Na2LiInBr2Cl4 in P1, No. 1 / DFT (PBEsol) (remark: without LO-TO splitting) / highest optical phonon frequency at Γ: 273 cm^-1
SrV2PdS8 in P-3 / LDA+U (remark: without LO-TO splitting) / highest optical phonon frequency at Γ: 528 cm^-1
RaAlInTe4 in I222, No. 23, +2.4% uniaxial strain along [100], other dimensions held / PET-MAD-S 1.6 (machine-learned potential) (remark: without LO-TO splitting) / highest optical phonon frequency at Γ: 298 cm^-1
CuGaSnTe4 in I-4, No. 82, on the lattice of CuAlSnTe4 / DFT (PBEsol) (remark: without LO-TO splitting) / highest optical phonon frequency at Γ: 199 cm^-1
Cr3MnAl2 in P4mm / MACE-MPA-0 (machine-learned potential) (remark: without LO-TO splitting) / highest optical phonon frequency at Γ: 334 cm^-1
strontium oxide in P6_3/mmc, No. 194, started as wurtzite / DFT (PBEsol) (remark: without LO-TO splitting) / highest optical phonon frequency at Γ: 317 cm^-1 [expt.: SrO (Fm-3m): highest zone-centre phonon 227 cm⁻¹ (infrared dielectric response)]
In2AlGaB2P6 in P1, No. 1 / PET-OMat-S (machine-learned potential) (remark: without LO-TO splitting) / highest optical phonon frequency at Γ: 682 cm^-1
bromosilane in Cmc2_1, No. 36, at 4 GPa / rVV10 (remark: without LO-TO splitting) / highest optical phonon frequency at Γ: 2297 cm^-1
Gd2MnCo2 in Immm, No. 71 / DFT (PBEsol) (remark: not the ground state; without LO-TO splitting) / highest optical phonon frequency at Γ: 235 cm^-1
Ga5P2As2Sb in R3m, No. 160, -0.5% biaxial strain in the (10-10) plane / PET-OMAD-S (machine-learned potential) (remark: without LO-TO splitting) / highest optical phonon frequency at Γ: 355 cm^-1
TaWMo2N4 in P-3m1, No. 164 / SevenNet-0 (machine-learned potential) (remark: without LO-TO splitting) / highest optical phonon frequency at Γ: 669 cm^-1
Sn5S2Te3 in Cm, No. 8 / DFT (PBEsol) (remark: without LO-TO splitting) / highest optical phonon frequency at Γ: 207 cm^-1
PoTeSe4 in P2/m / r2SCAN+D3(BJ) (remark: without LO-TO splitting) / highest optical phonon frequency at Γ: 215 cm^-1
AuInTe4 in C2/m, No. 12, -3% biaxial strain in the (001) plane / DFT (PBEsol) (remark: without LO-TO splitting) / highest optical phonon frequency at Γ: 162 cm^-1
LaLuCo2Si2 in Imma, No. 74, +2.4% uniaxial strain along [100] / DFT (PBEsol) (remark: without LO-TO splitting) / highest optical phonon frequency at Γ: 371 cm^-1
tungsten diarsenide in C2/m, No. 12, +0.5% biaxial strain in the (001) plane / r2SCAN meta-GGA (remark: without LO-TO splitting) / highest optical phonon frequency at Γ: 285 cm^-1
RuPtAl2 in P4/mmm, No. 123 / optB88-vdW (remark: without LO-TO splitting) / highest optical phonon frequency at Γ: 320 cm^-1
MgCdSc8Zr2 in I4/mmm, No. 139, -0.8% biaxial strain in the (110) plane / DFT (PBEsol) (remark: without LO-TO splitting) / highest optical phonon frequency at Γ: 264 cm^-1
In4AsPSb2 in I-4, No. 82 / DFT (PBEsol) (remark: without LO-TO splitting) / highest optical phonon frequency at Γ: 298 cm^-1
Zr2CoNi in P2_1/m, No. 11, at 8 GPa / PET-OMAD-S (machine-learned potential) (remark: without LO-TO splitting) / highest optical phonon frequency at Γ: 248 cm^-1
PtTlF6 in C2/m, No. 12 / optB88-vdW (remark: without LO-TO splitting) / highest optical phonon frequency at Γ: 558 cm^-1
MgAt2 in P4_2/nmc, No. 137 / r2SCAN+D3(BJ) (remark: without LO-TO splitting) / highest optical phonon frequency at Γ: 303 cm^-1
Pb2Zn2BiSbF2 in P4mm / DFT (PBEsol) (remark: without LO-TO splitting) / highest optical phonon frequency at Γ: 206 cm^-1
Co2NiSn4 in R-3m, No. 166 / HSE06 hybrid DFT (remark: without LO-TO splitting) / highest optical phonon frequency at Γ: 232 cm^-1